Calculated properties

r2SCAN+rVV10 predicts that LaCuOSe in P4/nmm has a ΔE<sub>f</sub> of -2.25 eV per atom. r2SCAN meta-GGA gives LaWN3 in C2221 a magnetic moment of 0.00 μ_B/atom. r2SCAN meta-GGA gives Ru<sub>2</sub>VGe in Fm-3m, cubic a magnetic moment of 0.25 μ_B/atom. r2SCAN meta-GGA gives carbon nitride in I-43d, cubic (non-spin-polarized) a rigidity modulus of 402 GPa and a Young's modulus (Y) of 934 GPa. r2SCAN+U predicts that BaCo2(PO4)2·H2O in C2 has a current spin polarization P (maximized over direction) of 0.0 %, a maximum altermagnetic spin splitting of 0.00 eV, a mean altermagnetic band splitting of 0.000 eV and an energy of the lowest non-altermagnetic order relative to the lowest altermagnetic order of -0.5 meV per magnetic atom. r2SCAN meta-GGA gives CaMoO3 in Pnma a magnetic moment of 0.00 μ_B/atom. r2SCAN+rVV10 gives Tl<sub>2</sub>Ag<sub>2</sub>HfSe<sub>4</sub> in C222, orthorhombic a magnetic moment of 0.00 μ_B/atom. DFT (PBE) predicts that Ga<sub>2</sub>Hf<sub>5</sub>O<sub>13</sub> in Cm, monoclinic (non-spin-polarized) has a density ρ of 7.48 g cm⁻³ and an E<sub>coh</sub> per atom of 6.88 eV per atom. optB86b-vdW predicts that TlLuF<sub>4</sub> in Pmc2<sub>1</sub>, orthorhombic has a magnetic moment of 0.00 μ_B/atom. PBE0 predicts that Cs<sub>2</sub>LiAlCl<sub>6</sub> in Fm-3m, cubic has a calculated minimum direct energy gap of 6.10 eV and a density ρ of 3.27 g cm⁻³. r2SCAN meta-GGA predicts that NaCeSe<sub>2</sub> in R-3m, rhombohedral has a volume per atom of 27.9 A^3/atom. r2SCAN meta-GGA predicts that Mn<sub>2</sub>Ni<sub>2</sub>GeSb in I-42d, tetragonal has a ΔE<sub>f</sub> of -0.30 eV per atom. r2SCAN+rVV10 predicts that niobium disulfide in P-6m2, hexagonal has a volume per atom of 21.4 A^3/atom. r2SCAN+rVV10 predicts that Ag2PbSiSe4 in I222 has a volume per atom of 24.3 A^3/atom. HSE06 hybrid DFT gives Be<sub>4</sub>Br<sub>3</sub>F<sub>5</sub> in P1, triclinic a calculated minimum direct energy gap of 6.66 eV, a density ρ of 2.79 g cm⁻³ and an energy above the lowest-energy combination of other phases of 39 meV atom⁻¹. r2SCAN+rVV10 gives copper(II) nitrate in P-1, triclinic a volume per atom of 11.1 A^3/atom. As measured, Cu(NO3)2 (Pmn21) has a volume of 12.92 Å³/atom (diffraction). HSE06 hybrid DFT gives RaBaPb in Pnma, orthorhombic a calculated band-gap energy of 0.15 eV. r2SCAN meta-GGA gives LiS·H<sub>2</sub>O in Immm, orthorhombic a volume per atom of 15.9 A^3/atom. HSE06 hybrid DFT gives antimony telluroiodide in P3m1, trigonal a calculated minimum direct energy gap of 1.24 eV. r2SCAN meta-GGA predicts that Cs<sub>2</sub>HgSiF<sub>6</sub> in Fm-3m, cubic has a rigidity modulus of 7 GPa and a Young's modulus (Y) of 19 GPa. DFT (PBE) predicts that Heusler Ni<sub>2</sub>MnSb has a magnetic moment of 1.00 μ_B/atom. Experiment gives Ni2MnSb (Fm-3m) a saturation moment per atom of 0.8175 μB (low-temperature magnetization). r2SCAN+rVV10 predicts that PbYCl<sub>5</sub> in Cc, monoclinic has a density ρ of 4.52 g cm⁻³, an energy above the lowest-energy combination of other phases of 16 meV atom⁻¹ and an E<sub>coh</sub> per atom of 4.15 eV per atom. DD-RSH-CAM with spin-orbit coupling gives HgCdS2 in I-42d a calculated band-gap energy of 1.56 eV. DFT (PBE) predicts that Nb6Ni7Ga6 in P-4m2 has a calculated band-gap energy of 0.00 eV. r2SCAN meta-GGA gives monoclinic CuMnO<sub>2</sub> a maximum on-site magnetic moment of 3.25 μ_B, a saturation magnetic polarisation J<sub>s</sub> of 0.00 T, a magnitude of the spin polarisation of the Fermi-level density of states of 0.0 % and a ferromagnetic stabilization energy relative to the lowest competing magnetic order of -52 meV per magnetic atom. In experiments on it, the ordered moment is 3.03 μB (for Mn, roughly, at 4 K, by neutron diffraction, on a powder). r2SCAN meta-GGA gives YMnCo in I41md a maximum on-site magnetic moment of 3.11 μ_B, a saturation magnetic polarisation J<sub>s</sub> of 0.00 T, a magnitude of the spin polarisation of the Fermi-level density of states of 0.0 % and a ferromagnetic stabilization energy relative to the lowest competing magnetic order of -76 meV per magnetic atom. r2SCAN meta-GGA predicts that Mn<sub>6</sub>Au<sub>2</sub>Sn in P4/mmm, tetragonal has a magnetic moment of 0.00 μ_B/atom. r2SCAN+U gives VClF in Pmma a ΔE<sub>f</sub> of -2.00 eV per atom. r2SCAN meta-GGA gives sodium tricyanomethanide in R-3c, rhombohedral (remark: without LO-TO splitting) a top zone-centre optical mode of 2283 cm⁻¹. HSE06 hybrid DFT gives Cs2PdI3Cl in Amm2 a calculated band-gap energy of 1.96 eV. HSE06 hybrid DFT predicts that FrCuNpTe<sub>3</sub> in Cmcm, orthorhombic has a calculated band-gap energy of 1.01 eV. DFT (PBE) predicts that Fe3Ni in Fm-3m has a density ρ of 8.05 g cm⁻³, an energy above the lowest-energy combination of other phases of 65 meV atom⁻¹, an E<sub>coh</sub> per atom of 4.84 eV per atom and an electronic DOS g(E<sub>F</sub>) of 1.14 per eV per atom.